Calculated properties

r2SCAN+D3(BJ) predicts that cubic HfZrIr<sub>4</sub> intermetallic (space group F-43m, no. 216) has a formation energy per atom of -0.72 eV/atom. r2SCAN meta-GGA predicts that the (010) surface of Zr5NbC6 (space group C2/m) (9.8 Å film) has a near-Fermi-level density of states (DOS, window half-width ≈ 0.2 eV) of 0.307 states/eV per atom. DSH predicts that an In atom occupying a vanadium lattice site (In<sub>V</sub>) in m-lanthanum orthovanadate (on 1 of 4 sublattice sites) has a calculated widest gap in the density of states around E<sub>F</sub> of 4.645 eV, a calculated energy gap between occupied and unoccupied states of 4.645 eV, a M<sub>tot</sub> per cell of 2 μ_B and a maximum local spin moment of 0.951 μ_B. When undoped LaVO4 (monoclinic monazite, P21/c) is measured, the band gap is 3.4 eV (powder, 300 K, diffuse reflectance). HSE06 hybrid DFT predicts that a neutral Pt-on-Fe antisite (Pt<sub>Fe</sub>) in triclinic Fe<sub>4</sub>Pt<sub>4</sub>Ni<sub>5</sub> intermetallic (space group P-1, no. 2) (supercell size: 26 atoms) has a near-Fermi-level density of states (DOS, window half-width ≈ 0.4 eV) of 0.319 states/eV per atom, a spin polarisation of the electronic states near the Fermi level of -32.66 %, a M<sub>tot</sub> per cell of 34.29 μ_B and a maximum local spin moment of 3.562 μ_B. vdW-DF2 gives the (311) face of γ′-trinickel aluminide (space group Pm-3m, no. 221) (5.3 Å thick film) a magnetization M of 0.16 μB/atom. HSE06 hybrid DFT gives orthorhombic Ca<sub>2</sub>Pt<sub>3</sub>PdZn<sub>4</sub> intermetallic (space group C222, no. 21) a near-Fermi-level density of states (DOS, window half-width ≈ 0.4 eV) of 0.245 states/eV per atom. SG4 gives the (101) surface of Ta4NbW5 (space group P4/mmm) (9.4 Å film) a calculated bandgap of 0.00 eV. r2SCAN meta-GGA predicts that the (11-20) face of rhombohedral Ba<sub>2</sub>SrZn<sub>2</sub>Ga<sub>2</sub> intermetallic (space group R-3m, no. 166) (11.2 Å thick film) has a near-Fermi-level density of states (DOS, window half-width ≈ 0.2 eV) of 0.778 states/eV per atom. HSE12s gives orthorhombic Ti<sub>7</sub>VMo<sub>4</sub>Co<sub>4</sub> intermetallic (space group Amm2, no. 38) (pair in the middle configuration) a near-Fermi-level density of states (DOS, window half-width ≈ 0.4 eV) of 0.420 states/eV per atom. vdW-DF2 predicts that monoclinic PtSTe (space group P2<sub>1</sub>/m, no. 11) has a near-Fermi-level density of states (DOS, window half-width ≈ 0.2 eV) of 0.304 states/eV per atom. MACE-MPA-0 (machine-learned potential) predicts that orthorhombic SrEu<sub>3</sub>Mg<sub>4</sub>Bi<sub>8</sub> intermetallic (space group Amm2, no. 38) has a formation energy per atom of -0.59 eV/atom. HISS predicts that hexagonal yttrium nickel germanide (YNi<sub>6</sub>Ge<sub>6</sub>) (space group P6/mmm, no. 191) has a calculated bandgap of 0.00 eV.